Formula  Symmetry  System  Method  Volume [Å³ per atom]  measured
SrAl2SnO6  I-42m  -  rigid-ion Morse (force field)  10  -
ordered Hf0.25Zr0.75S2  I-42m  -  SevenNet-l3i5 (machine-learned potential)  21  -
K2SeBr6  Fm-3m  +1% biaxial strain in the (001) plane  PBEsol  31  unstrained K2SeBr6 (Fm-3m): volume = 30.91 Å³/atom (diffraction)
BeHgZnTe3  Cm  -  PBEsol  28  -
paratellurite (TeO2)  -  -  PBEsol  14  volume = 14.66 Å³/atom (diffraction)
Ta2VSi6  C222  -  PET-OMAD-S (machine-learned potential)  14  -
InBP2  R3m  -  r2SCAN  18  -
Ni3S2  R32  -1.6% uniaxial strain along [11-20]  PET-OMAD-S (machine-learned potential)  13  unstrained Ni3S2 (R32): volume = 13.60 Å³/atom (diffraction)
WN  P6_3/mmc  -  PBEsol  10  WN (P-6m2): volume = 10.23 Å³/atom (diffraction)
LaZn2  Imma  +0.8% biaxial strain in the (001) plane  r2SCAN  22  unstrained LaZn2 (Imma): volume = 23.00 Å³/atom (diffraction)
YIn2GaO6  R3  -  MACE-MPA-0+D3(BJ) (machine-learned potential)  13  -
TiNb3Co8  P-4m2  -  PBE  13  -
KCrS2  R-3m  -  r2SCAN  20  volume = 19.99 Å³/atom (diffraction)
Sc3InN4  C2/m  -1.5% biaxial strain in the (001) plane  PBEsol  11  -
ordered HgS0.5Te0.5  P-4m2  +0.5% biaxial strain in the (001) plane  PBE  32  -
MoSi4C5  P3m1  -  GFN1-xTB (tight binding)  12  -
ordered Ga0.2Al0.8P0.4Sb0.6  R3m  -0.75% biaxial strain in the (10-10) plane  PET-MAD-S 1.6 (machine-learned potential)  25  -
HfGeZr2S8  P-42m  -  SevenNet-l3i5 (machine-learned potential)  21  -
MgAl2S2Se2  R-3m  -2.4% biaxial strain in the (0001) plane  LDA  21  -
Ge2Sb2Se2Te3  Cm  -  MACE-MPA-0 (machine-learned potential)  30  -
ScTaSbP  P-6m2  -1.2% uniaxial strain along [0001]  PBEsol  20  -
Rb2CdCoF6  Cmmm  -  PBE+U  17  -
NbSSe  P3m1  -  PBE+D3(BJ)  20  -
NbWO4  I-4m2  -  MS2  11  -